Crystal, Symmetry, Case, Method, Remark, Result, measured
Na2Al2Po3Te, Fmm2, -, r2SCAN, -, atomic volume 31.3 A^3/atom, -
Na2TaSBr5, I4mm, -, r²SCAN+rVV10, doubtful, harmonic mean of the directional hole effective masses 1.220 m_e, -
NbSnS2Se2, P-6m2, -, HSE06+D3(BJ), -, computed Eg 0.00 eV, -
MoNiSn, P63/mmc, -, r²SCAN-L, doubtful: it includes the strain energy of another functional's geometry, formation enthalpy 0.11 eV/atom, -
Lu3AuO6, P-1, -, HSE12, -, Debye temperature from elastic constants 386.8 K, -
Sr2Y2LiAgSe6, Amm2, -, PBEsol, -, εs 16.6, -
NbRhSn half-Heusler, -, "ε = +1.5% along [111], all other strain components zero", evGW0@r²SCAN, -, computed Eg 0.98 eV, -
CrB-type SrSi, Cmcm, -, r2SCAN, -, formation enthalpy -0.55 eV/atom, "formation enthalpy = -0.5358 eV/atom (powder, 298 K, Knudsen effusion mass spectrometry and weight loss)"
ordered Ge0.2Si0.8C, R3m, in the SnSi4C5 lattice, AM05, -, computed minimum direct band gap 2.626 eV, -
Ti2Ru3Ni, R-3m, -, PET-OMat-S (machine-learned potential), -, formation enthalpy -0.22 eV/atom, -
MnNiCu2, I4/mmm, in the MnPtCu2 lattice, LDA, -, D(E) averaged from about 0.2 eV below to about 0.2 eV above EF 0.509 states/eV per atom; mean Fermi speed 4.693 10⁵ m/s; spin polarisation in the vicinity of the Fermi level -24.90 %; largest atomic spin magnetic moment 3.506 μ_B, -
AgNCO, P21/m, -, HSE06+D3, without LO-TO splitting, highest Γ-point phonon frequency 2305 cm⁻¹, "highest zone-centre phonon = 2152 cm⁻¹ (powder, FT-IR absorption)"
PF3, Ama2, at p = 2 GPa, SCAN+rVV10, "doubtful: the pseudopotential, basis or grid may have caused an error", atomic volume 13.9 A^3/atom, -
Cu3Si, P63/mmc, -, PBEsol, -, D(E) averaged from about 0.2 eV below to about 0.2 eV above EF 0.268 states/eV per atom, -
In2Al3GaAs4Sb2, Cm, -, MACE-MPA-0 (machine-learned potential), -, atomic volume 27.4 A^3/atom, -
CaTa2O6, P4/mmm, -, PBEsol, -, formation enthalpy -3.06 eV/atom, -
ordered Hf0.5Zr0.5Cl2, Pm, -, TPSSh, doubtful: it includes the strain energy of another functional's geometry, excess enthalpy over a mechanical mixture of R3m ZrCl2 and R3m HfCl2 -0.028 meV atom⁻¹, -
ordered Si0.5Ge0.1Sn0.4, R3m, at p = 4 GPa, LAK, -, computed Eg 0.29 eV, -
ZnTe, F-43m, +4.5% shear strain between [001] and [110], PBEsol, -, computed Eg 1.07 eV, "unstrained ZnTe (cubic, F-43m): band gap = 2.2 eV (298 K)"
MnPd3O6, Cmmm, -, HISS, -, atomic volume 10.8 A^3/atom, -
ordered Ta0.5Nb0.5W4Mo, Cm, -, r2SCAN, -, computed Eg 0.00 eV, -
Cr3WCu4Al4, I4mm, -, PBEsol, -, D(E) averaged from about 0.4 eV below to about 0.4 eV above EF 0.469 states/eV per atom; Voigt–Reuss–Hill shear modulus 87.87 GPa; modulus of elasticity (Hill average) 225.7 GPa; highest zone-center phonon frequency of the computed cell 348.8 cm⁻¹; excess enthalpy over a mechanical mixture of P4/nmm CrCuAl and P4/nmm WCuAl 11.25 meV atom⁻¹; polycrystalline Poisson's ratio ν (Hill average) 0.284, -
Ca4Ag3AuP4, Imm2, -, HSE06, -, excess enthalpy over a mechanical mixture of P63/mmc CaAuP and P63/mmc CaAgP 2.680 meV atom⁻¹, -
ordered AgAl0.5Ga0.5S2, I-4, -, PBEsol, -, formation enthalpy -0.65 eV/atom, -
HfRh2Al, Fm-3m, -, LDA, -, D(E) averaged from about 0.2 eV below to about 0.2 eV above EF 0.754 states/eV per atom; mean Fermi speed 3.484 10⁵ m/s, -
MgScPtRh, F-43m, -, r2SCAN, -, mass per unit volume 9.504 g/cc; mean nearest-neighbour distance 2.752 Å; a-axis lattice constant 6.355 Å; ⟨d⟩ from the Rh site to its 8 NNs 2.752 Å, -
MgB, R-3m, -, r2SCAN, -, electron-phonon resistivity at 300 K 5.8 micro-ohm cm, -
antiperovskite Li3TeH, -, -, PBEsol, -, εs 16.3, -
ZrAuGe2, P4/nmm, -, mBEEF, doubtful: the cell isn't fully relaxed, formation enthalpy -0.50 eV/atom, -
TlAlS2, I4/mcm, -, LDA, doubtful: it includes the strain energy of another functional's geometry, formation enthalpy -0.87 eV/atom, -
CsRb2ReO4, I-4, -, r²SCAN+rVV10, -, formation enthalpy -1.84 eV/atom, -
ordered Ba0.5Ca0.5Cu2Si2N, Cmmm, -, HSE06, -, atomic volume 15.9 A^3/atom, -